Computed values

PET-OMAD-S+D3(BJ) (machine-learned potential) gives NaTlZnS2 (sodium thallium zinc sulfide) in C2/m (remark: without LO-TO splitting) an ω_max(Γ) of 289 cm-1.

MACE-MPA-0 (machine-learned potential) predicts that TiPdIn intermetallic in P63/mmc (remark: without LO-TO splitting) has an ω_max(Γ) of 189 cm-1.

DFT-PBEsol gives Rb3WO3F3 in R3 (shear strain of +4.5% between the [1-100] and [11-20] directions) (remark: without LO-TO splitting) an ω_max(Γ) of 899 cm-1.

DFT-r2SCAN gives CuAuAg4 intermetallic in C2/m (remark: without LO-TO splitting) an ω_max(Γ) of 183 cm-1.

DFT-r2SCAN predicts that ordered CsO4I0.5Br0.5 in I-4m2 (under biaxial strain of +1% in the (001) plane) (remark: without LO-TO splitting) has an ω_max(Γ) of 890 cm-1.

DFT-PBEsol gives ordered In0.25Ga0.75P0.75Sb0.25 in Pm (shear strain of +6.75% between the [010] and [100] directions) (remark: without LO-TO splitting) an ω_max(Γ) of 342 cm-1.

DFT (LDA) gives H2SeCl in P1 (remark: doubtful; without LO-TO splitting) an ω_max(Γ) of 2270 cm-1.

MACE-MPA-0 (machine-learned potential) predicts that PdAu2Zn intermetallic in I-4m2 (remark: without LO-TO splitting) has an ω_max(Γ) of 148 cm-1.

DFT-r2SCAN predicts that ZrCr2 intermetallic in Fd-3m (with the lattice vectors of TaCr2) (remark: without LO-TO splitting) has an ω_max(Γ) of 405 cm-1.

DFT-PBEsol predicts that SrAg4Sb2 in R-3m (+2% uniaxial strain along [11-20]) (remark: without LO-TO splitting) has an ω_max(Γ) of 149 cm-1.

DFT-PBEsol predicts that In2NP in Pmn21 (remark: without LO-TO splitting) has an ω_max(Γ) of 500 cm-1.

PET-OMAD-S (machine-learned potential) predicts that HgZnTe2 in I-42d (remark: without LO-TO splitting) has an ω_max(Γ) of 183 cm-1.

DFT-PBEsol gives ZrTa2C2 (zirconium tantalum carbide) in Immm (remark: without LO-TO splitting) an ω_max(Γ) of 661 cm-1.

DFT-r2SCAN predicts that BaCaFe in P21/m (remark: without LO-TO splitting) has an ω_max(Γ) of 204 cm-1.

DFT-r2SCAN gives Ca2ZrSnN4 (calcium zirconium tin nitride) in P2/m (external pressure of 2 GPa) (remark: without LO-TO splitting) an ω_max(Γ) of 631 cm-1.

DFT-PBEsol gives Cr7Ge in Pm-3 (+1% biaxial strain in the (001) plane) (remark: without LO-TO splitting) an ω_max(Γ) of 326 cm-1.

DFT-r2SCAN predicts that Rb6H4IBr in C2/m (remark: without LO-TO splitting) has an ω_max(Γ) of 665 cm-1.

MACE-MPA-0 (machine-learned potential) gives ordered Mg0.5Zn0.5S0.75Te0.25 in P3m1 (remark: without LO-TO splitting) an ω_max(Γ) of 352 cm-1.

DFT-PBEsol gives TcPd2PtO6 (technetium palladium platinum oxide) in Cmmm (remark: without LO-TO splitting) an ω_max(Γ) of 644 cm-1.

DFT-PBEsol predicts that MgCd3Zn2O6 in P3m1 (remark: without LO-TO splitting) has an ω_max(Γ) of 584 cm-1.

DFT-r2SCAN gives TaW2Mo5 intermetallic in I4/mmm (remark: without LO-TO splitting) an ω_max(Γ) of 262 cm-1.

SG4 predicts that rutile lead dioxide (under biaxial strain of +1% in the (110) plane) (remark: without LO-TO splitting) has an ω_max(Γ) of 598 cm-1. When unstrained PbO2 (P42/mnm) is measured, the highest zone-centre phonon is 653 cm⁻¹ (Raman).

DFT-HSE06 predicts that L10 AuCu in P4/mmm (-2% uniaxial strain along [100]) (remark: without LO-TO splitting) has an ω_max(Γ) of 186 cm-1.

r²SCAN+D3(BJ)-ATM gives TiO2-II in Pbcn (remark: without LO-TO splitting) an ω_max(Γ) of 828 cm-1. Experiment gives TiO2 (rutile, P42/mnm) a highest zone-centre phonon of 826 cm⁻¹ (single crystal, B2g mode).